Calculated properties

compound; space group; theory; calculated band gap [eV]; measured
Tl2HfCl6 (thallium hafnium chloride); Fm-3m, #225; HSE06; 5.2; -
Na2SiO6; P321, #150; HSE06; 4.5; -
NaAsSe2; Pm, #6; HSE06; 0.6; NaAsSe2 (Pc): optical gap 1.87 eV (roughly, from a Tauc plot that assumes a direct gap, at room temperature, by diffuse reflectance, on a powder)
V5CN4; R3m, #160; r2SCAN; 0.0; -